When Ba2CoAgC in P4/mmm (at 6 GPa) is calculated with vdW-DF2, the cell volume per atom is 24.5 A^3/atom.
When Ca2V2O7 in P-1 is calculated with PBEsol, the calculated electronic band gap is 2.87 eV. In the lab, it shows a band gap of 2.67 eV (powder, UV-visible absorption edge).
When monoclinic molybdenum diphosphide (MoP2) in No. 12 (-1.5% biaxial strain in the (001) plane) is calculated with PET-OMat-S (machine-learned potential), the cell volume per atom is 14.4 A^3/atom.
When monoclinic potassium silver gold fluoride (K3Ag2AuF6) in No. 12 is calculated with HSE06, the calculated smallest direct gap is 4.193 eV.
We ran SCAN on δ′-niobium nitride in No. 194 (+1% biaxial strain in the (11-20) plane) and found that its mean density of states in a window of roughly ±0.2 eV centred on EF is 0.185 states/eV per atom, its mean magnitude of the group velocity on the Fermi surface is 4.338 10⁵ m/s, its E(ε) − E(0) is 4.087 meV/atom and its half-trace of the in-plane stress tensor (compression negative) is 6.585 GPa.
We ran HSE06 on monoclinic SrGeNb2O8 in No. 12 and found that its calculated electronic band gap is 5.61 eV.
We ran LAK on tetragonal FrCdICl2 in No. 123 and found that its cell volume per atom is 35.1 A^3/atom.
We ran MS0 on monoclinic barium strontium lead sulfide (Ba3SrPb2S8) in No. 5 and found that its calculated smallest direct gap is 2.129 eV.
We ran HSE06 on TiAl5 in Cm (remark: doubtful: it includes the strain energy of another functional's geometry) and found that its formation energy from the elements is -0.17 eV atom⁻¹.
When cubic barium titanium palladium oxide (Ba2TiPdO6) in No. 225 is calculated with DD-RSH-CAM, the calculated electronic band gap is 2.52 eV.
We ran PBEsol on tetragonal Ti4RuPd intermetallic in No. 123 (-3% biaxial strain in the (001) plane, other dimensions held) (remark: doubtful: the average over energy may be far from the value at the Fermi level itself, and can even change the other way) and found that its mean density of states in a window of roughly ±0.2 eV centred on EF is 0.630 states/eV per atom.
When orthorhombic CrRh intermetallic in No. 51 is calculated with SevenNet-l3i5 (machine-learned potential), the cell volume per atom is 13.1 A^3/atom.
We ran LDA on cubic CaLaAgCu intermetallic in No. 216 and found that its bulk modulus K is 60 GPa.
We ran PBEsol on tetragonal ScTiAg4Al2 intermetallic in No. 123 (remark: without LO-TO splitting) and found that its highest optical phonon frequency at Γ is 268 cm⁻¹.
We ran r²SCAN on hexagonal BaSr intermetallic in No. 194 (remark: doubtful) and found that its phonon resistivity ρph perpendicular to c at room temperature is 67.87 μΩ·cm, its phonon-limited resistivity along the c axis at room temperature is 67.46 μΩ·cm and its 300 K electron mean free path is 6.858 nm.
We ran rev-vdW-DF2 on monoclinic strontium tin sulfide (Sr2SnS4) in No. 11 (remark: doubtful: it includes the strain energy of another functional's geometry) and found that its formation energy from the elements is -1.52 eV atom⁻¹.
When tetragonal Ag2Cu5Al intermetallic in No. 139 is calculated with r²SCAN, the formation energy from the elements is 0.02 eV atom⁻¹.
We ran LDA+U on trigonal dicesium hexachloroplutonate (Cs2PuCl6) in No. 164 (+2.4% biaxial strain in the (11-20) plane) and found that its highest spin magnetic moment among all atomic sites is 4.003 μ_B.
We ran TPSS on NbMoCN in R3m and found that its mean density of states in a window of roughly ±0.2 eV centred on EF is 0.426 states/eV per atom and its mean magnitude of the group velocity on the Fermi surface is 4.829 10⁵ m/s.
We ran r²SCAN on tetragonal Sc2PN in No. 123 and found that its mean density of states in a window of roughly ±0.2 eV centred on EF is 0.060 states/eV per atom.
We ran PBEsol on orthorhombic Nb2ZnGa5 intermetallic in No. 65 (on the lattice of Hf2ZnGa5) and found that its mean density of states in a window of roughly ±0.2 eV centred on EF is 0.292 states/eV per atom.
We ran HSEsol on tetragonal InAl2P2As in No. 119 (-3.6% uniaxial strain along [110], other dimensions held) and found that its calculated electronic band gap is 1.78 eV.
When HfTiGe2O8 in I-4 (at 8 GPa) is calculated with HSE06+BSE, the lowest direct exciton binding energy is 0.633 eV, the E_opt (first bright exciton) is 3.798 eV and the refractive index at 589 nm including excitonic effects is 2.298.
When tetragonal platinum(II) sulfide (-1.5% biaxial strain in the (100) plane) is calculated with PBEsol+SOC, the calculated smallest direct gap is 0.381 eV. Measurements on unstrained PtS (P42/mmc) find an optical gap of 0.8 eV (300 K, direct).